InN [P6̄m2] was studied in PET-OMAD-S (machine-learned potential) (remark: without LO-TO splitting), where its top optical phonon equals 303 cm⁻¹. Measurements on InN (F-43m) find a highest zone-centre phonon of 457 cm⁻¹ (film, Raman scattering).
MoPAs [Cmc2₁] (biaxial ε_∥ = -0.75%, (001) plane) was studied in DFT-r2SCAN (remark: without LO-TO splitting), where its top optical phonon equals 450 cm⁻¹.
Within revPBE0, cubic AlSb (uniaxially strained by -3% along [111]) is found to have a calculated smallest direct gap of 2.776 eV. When unstrained AlSb (zincblende, F-43m) is measured, the smallest direct gap is 2.3 eV (295 K, critical point E0, electroreflectance).
Within HSE12, HgGa₇ [Fm3̄m] is found to have a volume of 19.2 Å³ per atom.
TaCuSn [P6₃/mmc] was studied in DFT-r2SCAN, where its volume equals 16.8 Å³ per atom.
Within DFT-HSE06, AgZn₂InSe₄ [I4̄2m] (biaxial ε_∥ = -4.5%, (001) plane) (remark: without LO-TO splitting) is found to have a top optical phonon of 231 cm⁻¹.
Zr₃MnO [Pm3̄m] was studied in DFT-PBEsol, where its calculated band gap equals 0.00 eV.
Within DFT-HSE06, ScCoC₂ [P4/nmm] is found to have a volume of 9.9 Å³ per atom.
MgYZn₂Ga [I4̄m2] was studied in MACE-MPA-0 (machine-learned potential), where its energy of formation equals -0.34 eV per atom.
Within DFT-PBEsol, BaSc₂Ag₃ [P4/mmm] is found to have a density of states within about 0.2 eV of the Fermi level of 0.757 states/eV per atom, a Drude plasma energy (mean over directions) of 4.046 eV, a Drude plasma energy (in the basal plane) of 4.479 eV, a Drude plasma energy (along c) of 3.000 eV, a resistivity times mean free path, ρλ (mean over directions) of 14.23 10⁻¹⁶ Ω m² and a resistivity times mean free path, ρλ (in the basal plane) of 11.89 10⁻¹⁶ Ω m².
Within SevenNet-0 (machine-learned potential), Hf₄InGaN₂ [P6̄m2] is found to have an energy of formation of -1.11 eV per atom.
Within DFT-r2SCAN, Cu₂Ga₂S₃Se [Cm] (remark: doubtful: it includes the strain energy of another functional's geometry) is found to have an energy of formation of -0.50 eV per atom.
Within AM05, YGa₂Cu₃O₆ [C2/m] is found to have a mean electron mass of 0.52 electron masses.
RhAsS [P2₁3] was studied in DFT-r2SCAN, where its lowest optical phonon at the zone centre (negative if imaginary) equals 146.2 cm⁻¹, its mean lattice thermal conductivity at 300 K equals 28.65 W/(m K) and its mean lattice thermal conductivity at 300 K with a single isotope of each element equals 28.72 W/(m K).
Within GLLB-SC, CdZn₂SeTe₂ [P3m1] is found to have a hole mass (harmonic mean over directions) of 0.216 m_e.
YScSeS [Pm] was studied in DFT-HSE06, where its density of states within about 0.4 eV of the Fermi level equals 0.244 states/eV per atom, its highest zone-centre vibration of the computed cell equals 338.3 cm⁻¹ and its energy of mixing from YScSe2 and YScS2 in the R3m structure equals 7.661 meV/atom.